r2SCAN+rVV10 gives RbTl2Sn2Cl7 (space group Imm2) a me*[001] of 0.90 m0, an effective electron mass in the a direction of 2.3 m0 and a b-axis electron effective mass of 2.4 m0.
r2SCAN+rVV10 predicts that CdAs2 (space group I4122, #98) has an effective mass of conduction electrons within the a–b plane of 0.47 m0 and a me*[001] of 0.11 m0. Experiment gives CdAs2 (I4122) an electron mass of 0.58 m_e (in the basal plane, cyclotron resonance) and an electron mass of 0.15 m_e (along c, cyclotron resonance).
r²SCAN gives In2SnO5 (space group Cmcm, #63) a me*[001] of 0.22 m0, a b-axis electron effective mass of 0.24 m0 and an effective electron mass in the a direction of 0.25 m0.
r2SCAN+rVV10 predicts that BaPrCuTe3 (space group Cmcm, #63) has an effective electron mass in the a direction of 0.29 m0, a me*[001] of 0.81 m0 and a b-axis electron effective mass of 0.82 m0.